{"compound": "CaBaHfZrO6", "space_group": "Pm, #6", "method": "DFT (PBEsol)", "theoretical VBM–CBM gap [eV]": 3.51}
{"compound": "YScGeSiO7", "space_group": "P1, #1", "method": "optB86b-vdW", "theoretical VBM–CBM gap [eV]": 4.48}
{"compound": "InGa2P3", "space_group": "Imm2, #44", "method": "HSE06@PBE", "theoretical VBM–CBM gap [eV]": 2.11}
{"compound": "CuPt-ordered InAlP2", "method": "DFT (PBE)", "theoretical VBM–CBM gap [eV]": 1.38, "lab value": "Al0.5In0.5P (alloy, F-43m): smallest direct gap = 2.61 eV (film, 6e+17 carriers per cm³, p-type cladding layer in laser structure, photoreflectance)"}
{"compound": "LuTaO4", "space_group": "Pc, #7", "system": "(010) face, d_slab = 15.1 Å", "method": "HSE06 hybrid DFT", "theoretical VBM–CBM gap [eV]": 5.41}
{"compound": "rock-salt TiN", "system": "(001) face, d_slab = 16.8 Å", "method": "vdW-DF", "theoretical VBM–CBM gap [eV]": 0.00, "lab value": "bulk TiN (rock-salt (B1), Fm-3m): band gap = 0 eV (a metal, no gap)"}
{"compound": "WSSe", "space_group": "R3m, #160", "method": "r2SCAN+rVV10", "theoretical VBM–CBM gap [eV]": 0.92, "lab value": "WSSe (R3m): optical gap = 1.84 eV (film, 1 layer, photoluminescence band centre)"}
{"compound": "monoclinic ZrO2", "system": "(001) face, d_slab = 10.4 Å", "method": "DFT (PBEsol)", "theoretical VBM–CBM gap [eV]": 3.53, "lab value": "bulk ZrO2 (P21/c): band gap = 5.5 eV"}
{"compound": "SnSi5", "space_group": "Imm2, #44", "system": "(010) face, H-capped slab of thickness 11.9 Å", "method": "DFT-LDA", "theoretical VBM–CBM gap [eV]": 0.55}
{"compound": "Ga3BP4", "space_group": "P-43m, #215", "method": "HSE06@PBE", "theoretical VBM–CBM gap [eV]": 1.84}
{"compound": "NaLiSe", "space_group": "F-43m, #216", "system": "(110) face, d_slab = 9.2 Å", "method": "SCAN", "remark": "doubtful: the cells may differ in a second way, such as a distortion that only some of them made, so their differences needn't come from the stated change", "theoretical VBM–CBM gap [eV]": 2.85}
{"compound": "ZrTa2C3", "space_group": "Immm", "system": "(001) surface, 4.8 Å film", "method": "DFT (PBE)", "theoretical VBM–CBM gap [eV]": 0.00}
{"compound": "Al3N2As", "system": "(100) film, about 10 Å thick (on the ordered crystal's own axes), with P for the outermost As", "method": "DFT (PBE)", "theoretical VBM–CBM gap [eV]": 1.33}
{"compound": "GeSi2", "space_group": "C2/m", "system": "(100) surface, 17.5 Å film, hydrogen-capped", "method": "HSE06 hybrid DFT", "theoretical VBM–CBM gap [eV]": 1.41}
{"compound": "AlSb", "system": "(11-20)-oriented film, around 11 angstroms thick, outermost antimony swapped out for arsenic", "method": "HSE06 hybrid DFT", "theoretical VBM–CBM gap [eV]": 1.85}
{"compound": "Al5As2PSb2", "space_group": "C2", "method": "GW (G0W0 from PBE)", "theoretical VBM–CBM gap [eV]": 1.75}
{"compound": "BiSbSe2Te", "space_group": "R3m", "method": "DFT (PBE)", "theoretical VBM–CBM gap [eV]": 0.34, "lab value": "BiSbSe2Te (tetradymite solid solution, R-3m): band gap = 0.3 eV (77 K, scanning tunneling spectroscopy)"}
{"compound": "CuPt-ordered GaAlAs2", "system": "(11-20) face, d_slab = 14.0 Å", "method": "HSE06@PBE", "theoretical VBM–CBM gap [eV]": 1.40}
{"compound": "La2Pd4CdPb", "space_group": "P-3m1, #164", "system": "(10-10) face, d_slab = 4.0 Å", "method": "revPBE", "theoretical VBM–CBM gap [eV]": 0.00}
{"compound": "InScS3", "space_group": "P63/mmc, #194", "system": "(10-10) face, d_slab = 7.2 Å", "method": "rev-vdW-DF2", "theoretical VBM–CBM gap [eV]": 0.96}
{"compound": "Ta2Nb2CN2", "space_group": "F222", "method": "DFT (PBE)", "theoretical VBM–CBM gap [eV]": 0.00}
{"compound": "In2O3", "space_group": "Pbcn", "method": "HSE06@PBE", "theoretical VBM–CBM gap [eV]": 2.16, "lab value": "In2O3 (cubic bixbyite, Ia-3): band gap = 2.9 eV (indirect)"}
{"compound": "AlH3", "space_group": "R-3c, #167", "system": "(11-20) face, d_slab = 8.8 Å", "method": "HSE06 hybrid DFT", "theoretical VBM–CBM gap [eV]": 3.27, "lab value": "bulk AlH3 (R-3c): optical gap = 3.72 eV (powder, UV-vis diffuse reflectance absorption edge)"}
{"compound": "YInN2", "space_group": "P4/mmm, #123", "system": "(110) face, d_slab = 7.2 Å", "method": "PW91", "theoretical VBM–CBM gap [eV]": 0.00}
{"compound": "InGaSb2", "space_group": "P3m1, #156", "system": "(11-20) face, d_slab = 6.7 Å", "method": "DFT (PBEsol)", "theoretical VBM–CBM gap [eV]": 0.46, "lab value": "bulk Ga0.5In0.5Sb (alloy, F-43m): band gap = 0.43 eV"}
{"compound": "SnBiSbTe4", "space_group": "R3m, #160", "system": "two-dimensional structure, 2 ML", "method": "DFT-LDA", "theoretical VBM–CBM gap [eV]": 0.35}
{"compound": "LiBC", "space_group": "P63/mmc", "system": "(11-20) surface, 6.9 Å film", "method": "r2SCAN meta-GGA", "theoretical VBM–CBM gap [eV]": 1.31}
{"compound": "BaTa2O6", "space_group": "Pbam, #55", "system": "(100) face, d_slab = 12.2 Å", "method": "DFT (PBE)", "theoretical VBM–CBM gap [eV]": 2.70, "lab value": "bulk BaTa2O6 (orthorhombic): band gap = 4.1 eV"}
{"compound": "CdZn2Se3", "space_group": "P3m1, #156", "system": "(11-20) face, d_slab = 4.0 Å", "method": "HSE06@PBE", "theoretical VBM–CBM gap [eV]": 3.19}
{"compound": "PdNiSi2", "space_group": "Pmm2, #25", "system": "(110) face, d_slab = 6.8 Å", "method": "DFT (PBEsol)", "theoretical VBM–CBM gap [eV]": 0.00}
{"compound": "MgCd5O6", "space_group": "C2, #5", "method": "revPBE+D3(BJ)", "theoretical VBM–CBM gap [eV]": 0.27}
{"compound": "tetradymite-type Sb2SeTe2", "space_group": "R-3m", "system": "sheet, 2 layers", "method": "HSE06 hybrid DFT", "theoretical VBM–CBM gap [eV]": 0.60, "lab value": "bulk Sb2SeTe2 (R-3m): band gap = 0.34 eV (296 K, optical transmission)"}